zinc blende ZnS (space group F-43m, no. 216) by PBE0 → formation energy -0.98 eV atom⁻¹; vs measured: formation enthalpy = -206.1 kJ/mol, or -1.068 eV/atom
orthorhombic gadolinium manganite by RPBE → unit-cell edge length a 6.025 angstrom, lattice parameter b 7.506 angstrom, cell length c 5.429 angstrom; vs measured: a = 5.318, b = 5.866, c = 7.431 Å (orthorhombic distorted perovskite (Pbnm), single crystal, Pbnm setting, on the paper's own axes)
tetragonal triuranium silicide by RPBE → μ$_{spin}$(U) 0.00 Bohr magnetons
Ti3AlC2 (space group P63/mmc) by BLYP (remark: without LO-TO splitting) → highest Γ-point phonon frequency 628 cm^-1; vs measured: highest zone-centre phonon = 658 cm⁻¹ (Raman scattering)